| compound | space group | case | functional | result | experiment |
|---|---|---|---|---|---|
| B11 ZrAg | - | pressure: 9 GPa | PBEsol | volume strain εV -6.207 % | - |
| LiBaF3 | Pm-3m | at 6 GPa | PBEsol | lowest zone-centre optic mode frequency (negative when imaginary) 163.0 cm-1; Tr(κL)/3 at 300 K 4.685 W m-1 K-1; directionally averaged lattice thermal conductivity at 300 K without isotope scattering 4.702 W m-1 K-1 | - |
| delafossite CuGaO2 | R-3m | at 15 GPa | PET-OMAD-S (machine-learned potential) | elastic tensor component C44 12.09 GPa; Poisson's ratio (Voigt–Reuss–Hill average) 0.398 | - |
| antifluorite disodium telluride | - | -1.6% [110] uniaxial strain | PBEsol | V/N 31.4 Å3/atom | unstrained Na2Te (Fm-3m): volume = 32.60 Å³/atom (diffraction) |
| rutile iridium(IV) oxide | - | pressure: 12 GPa | PET-OMAD-S (machine-learned potential) | V/N 10.1 Å3/atom | IrO2 (P42/mnm) at ambient pressure: volume = 10.68 Å³/atom (diffraction) |
| BaLi | Pm-3m | - | r2SCAN | electron mean free path (EMFP) at 300 K 4.806 nm | - |
| Al3PSb2 | I-4m2 | +1.12% shear strain between [001] and [100] | PBEsol | CBM effective mass 0.18 m_e | - |
| TaTi3C4 | Pm-3m | - | PET-OMAD-S (machine-learned potential) | modulus of rigidity (Hill average) 173.3 GPa; Young's modulus (Voigt–Reuss–Hill average) 425.1 GPa; ω_max(Γ) of the simulation cell 663.7 cm-1; alloy formation enthalpy from the Fm-3m parent compounds TaC and TiC -64.21 meV/atom; Poisson's ratio (Voigt–Reuss–Hill average) 0.227; aggregate compressional wave velocity VP 8.025 km s⁻¹ | - |
| ordered Mg0.5Zn0.5Se | R3m | - | LDA | V/N 23.4 Å3/atom | - |
| SrCl2 (strontium dichloride) | Pnnm | - | HSE06@PBE | calculated direct band gap 6.726 eV | SrCl2 (Fm-3m): band gap = 7.5 eV (Cl K and L2) |
| Ni3CdN | Pm-3m | - | PBEsol | a-axis length 3.797 Å; theoretical density 9.174 g cm⁻³; average nearest-neighbor distance 2.056 Å | a = 3.848 Å (diffraction) |
| NiMo | Pm-3m | - | PBE | V/N 13.4 Å3/atom | - |